{"formula": "SnGe2Se2Te", "sg": "Cmc21", "case": "(010) surface, 9.1 Å film", "xc": "hybrid DFT (HSE06)", "surface energy [J/m²]": 0.1}
{"formula": "NiVP", "sg": "P-62m", "case": "As_P center (3-fold site), 1-in-9 replacement", "xc": "DFT (PBEsol)", "density of states within about 0.4 eV of the Fermi level [states/eV per atom]": 0.938}
{"formula": "Sn3Si4Ge7", "sg": "R3", "case": "As_Ge center (site 2 of 3), 1-in-14 replacement", "xc": "hybrid DFT (HSE06)", "remark": "doubtful: differences from other cells or methods may come from unequal k-meshes, smearings or other settings", "substitution energy [eV]": 0.9}
{"formula": "In3Se4", "sg": "R-3m", "case": "Zr substituting for In (3-fold site), 1 in 12", "xc": "r²SCAN+rVV10", "density of states within about 0.4 eV of the Fermi level [states/eV per atom]": 0.234}
{"formula": "Sn2Co", "sg": "I4/mcm", "case": "(101) face, t_film = 6.1 Å", "xc": "r²SCAN+rVV10", "work function [eV]": 4.4}
{"formula": "K2RbFrBr2Cl2", "sg": "P2/m", "xc": "DFT (r2SCAN)", "shear modulus (Hill average) [GPa]": 7.51, "Young's modulus (Hill average) [GPa]": 19.37, "energy of mixing from FrRbK2Cl4 and FrRbK2Br4 in the P2/m structure [meV/atom]": 4.643, "Poisson's ratio (Hill average)": 0.290, "longitudinal speed of sound in a polycrystal [km/s]": 2.761, "transverse speed of sound in a polycrystal [km/s]": 1.503}
{"formula": "BaCu3O4", "sg": "Cmmm", "xc": "DFT (PBEsol)", "density of states within about 0.4 eV of the Fermi level [states/eV per atom]": 0.326, "spin polarisation near the Fermi level [%]": 5.68, "largest spin moment on one atom [μB]": 0.217}
{"formula": "Hf4IrCo3", "sg": "R-3m", "case": "neutral Co vacancy (site 1 of 2), 32-atom cell, from the pure elements", "xc": "BEEF-vdW", "remark": "doubtful: it includes the strain energy of another functional's geometry", "formation energy [eV]": 1.4}
{"formula": "AuCsSe3", "sg": "C2/c", "case": "(100) face, t_film = 9.1 Å", "xc": "HISS", "remark": "doubtful: it includes the strain energy of another functional's geometry", "surface energy [J/m²]": 0.1}
{"formula": "LaN2", "sg": "Fm-3m", "case": "(110) face, t_film = 8.1 Å", "xc": "DFT (r2SCAN)", "density of states within about 0.2 eV of the Fermi level [states/eV per atom]": 0.640}
{"formula": "NbHfTe4", "sg": "P-3m1", "case": "V_Nb^{×} center, 24-atom cell, chemical potentials of the pure elements", "xc": "rVV10", "formation energy [eV]": 1.8}
{"formula": "α-quartz GeO2", "case": "Mo_Ge center, 1-in-9 replacement", "xc": "mBEEF", "net spin moment of the cell [μB]": 2, "largest spin moment on one atom [μB]": 1.634}
{"formula": "ZnPt3Ca2Si4", "sg": "P-4m2", "case": "Si_i^{×} center, supercell of 40 atoms", "xc": "r²SCAN+SOC", "density of states within about 0.4 eV of the Fermi level [states/eV per atom]": 0.347}
{"formula": "Al3Mg2B10", "sg": "P6/mmm", "case": "Ag_Mg center, x_Ag = 25%", "xc": "DFT (r2SCAN)", "lattice constant a [Å]": 3.022, "lattice constant c [Å]": 17.00, "mean distance from the doped site to its 12 nearest neighbours [Å]": 2.815, "change in volume per atom [%]": 1.986}
{"formula": "Fe2B2O5", "sg": "P-1", "case": "V_O^{×} center (site 2 of 5), supercell of 36 atoms", "xc": "DFT-LDA", "density of states within about 0.4 eV of the Fermi level [states/eV per atom]": 0.337, "spin polarisation near the Fermi level [%]": -84.85, "net spin moment of the cell [μB]": 31.77, "largest spin moment on one atom [μB]": 3.666}
{"formula": "AlCr2B2", "sg": "Cmmm", "case": "vanadium-for-Cr substitution, x_V = 10%", "xc": "DFT (r2SCAN)", "lattice constant a [Å]": 2.920, "lattice constant b [Å]": 11.01, "lattice constant c [Å]": 2.924, "mean distance from the doped site to its 6 nearest neighbours [Å]": 2.190, "change in volume per atom [%]": 0.910}
{"formula": "Ir2YO6", "sg": "P-31m", "case": "(11-20) face, t_film = 7.8 Å", "xc": "DFT (PBEsol)", "remark": "not the ground state; doubtful", "work function [eV]": 5.4}
{"formula": "BeCu", "sg": "Pm-3m", "case": "(110) surface, 9.4 Å film", "xc": "DFT-LDA", "density of states within about 0.2 eV of the Fermi level [states/eV per atom]": 0.265}
{"formula": "Sn6Au3Pd", "sg": "P21/c", "case": "(001) face, t_film = 4.8 Å", "xc": "hybrid DFT (HSE06)", "theoretical band gap [eV]": 0.0}
{"formula": "Ca5LaN4", "sg": "C2/m", "case": "(100) surface, 7.6 Å film", "xc": "DFT (r2SCAN)", "work function [eV]": 3.2}
{"formula": "ordered Hf0.5Ti0.5Se1.5Te0.5", "sg": "Pm", "case": "V_Hf^{×} center, 24-atom cell, chemical potentials of the pure elements", "xc": "optB88-vdW", "remark": "doubtful: it includes the strain energy of another functional's geometry", "formation energy [eV]": 5.3}
{"formula": "Ag3Cu3P2S8", "sg": "P1", "case": "Zn substituting for Cu (site 2 of 3), 1 in 6", "xc": "evGW@r²SCAN", "remark": "doubtful", "theoretical widest gap near the Fermi level [eV]": 0.860, "expt.": "undoped Ag1.5Cu1.5PS4 (alloy, Pmn21): band gap 2.37 eV (diffuse reflectance)"}
{"formula": "SnGaRu2Sc4", "sg": "R-3m", "case": "Pb_Sn center, 1-in-4 replacement", "xc": "HSE12s", "density of states within about 0.4 eV of the Fermi level [states/eV per atom]": 0.408}
{"formula": "ZnNiPt2", "sg": "P4/mmm", "xc": "DFT (r2SCAN)", "density of states within about 0.4 eV of the Fermi level [states/eV per atom]": 0.878}